Ni, (111) slab, thickness of about 14 Å, with substitution of the outermost Ni by Pd; LDA; magnetization M: 0.48 μ_B/atom
MgCdAl$_3$InS$_8$ in R3m, #160; PBE; direction-averaged hole mass m$_h$ (harmonic mean): 1.307 m_0; ΔH$_{mix}$ relative to MgCdIn$_4$S$_8$ (F-43m) and MgCdAl$_4$S$_8$ (F-43m): 12.36 meV atom⁻¹
α-GeSe, free-standing 2D crystal, 2 monolayers; SCAN; calculated minimum direct band gap: 1.124 eV; vs lab value: GeSe (Pnma): smallest direct gap = 1.52 eV (nanostructure, 4 layers, diffuse reflectance)
NaSn$_2$ in C2/m, #12, neutral sodium self-interstitial ($\mathrm{Na_{i}}$), supercell size: 24 atoms; PBEsol; density of states within about 0.4 eV of the Fermi energy: 0.228 states/eV per atom